2H-NbS2 (P63/mmc): theory against experiment

Density. Experiment gives 4.41 g/cm³ (hexagonal). Calculations give 4.58 g/cm³ with optB86b-vdW, 4.532 g/cm³ with r2SCAN+D3(BJ), 4.45 g/cm³ with r2SCAN+rVV10, 4.24 g/cm³ with r2SCAN, 4.643 g/cm³ with PBE+D3(BJ), 4.45 g/cm³ with rev-vdW-DF2, 4.4 g/cm³ with r2SCAN+D4 and 4.7 g/cm³ with PBEsol.

Debye temperature. Experiment gives 304 K (powder, calorimetric, relaxation calorimetry) and 259 K (2H, calorimetric, heat capacity). Calculations give 333 K with r2SCAN+rVV10.

Band gap. Experiment gives 0 eV (a metal, no gap). Calculations give 0.15 eV with r2SCAN+rVV10, 0.00 eV with LDA (VWN)+SOC, 0.00 eV with LDA, 0.00 eV with rMGGAC, 0.00 eV with rev-vdW-DF2, 0.00 eV with MS-B86bl, 0.00 eV with GW (G0W0 from PBE), 0.00 eV with PBE, 0.53 eV with HSE06, 0.00 eV with PBEsol+DMFT, 0.00 eV with LAK, 0.19 eV with r2SCAN, 0.00 eV with optPBE-vdW and 0.00 eV with PBEsol.

Lattice constant c. Measurements give 11.89 Å (2H). Calculations give 11.95 Å with r2SCAN+D3(BJ), 11.81 Å with rev-vdW-DF2, 11.99 Å with rVV10, 12.03 Å with r2SCAN+rVV10 and 11.88 Å with PBE+D3(BJ).

Lattice constant a. Measurements give 3.31 Å (hexagonal, two-layer), 3.33 Å (X-ray diffraction) and 3.32 Å (2H). Calculations give 3.338 Å with r2SCAN+rVV10, 3.333 Å with r2SCAN+D3(BJ), 3.302 Å with PBE+D3(BJ), 3.376 Å with rVV10 and 3.325 Å with rev-vdW-DF2.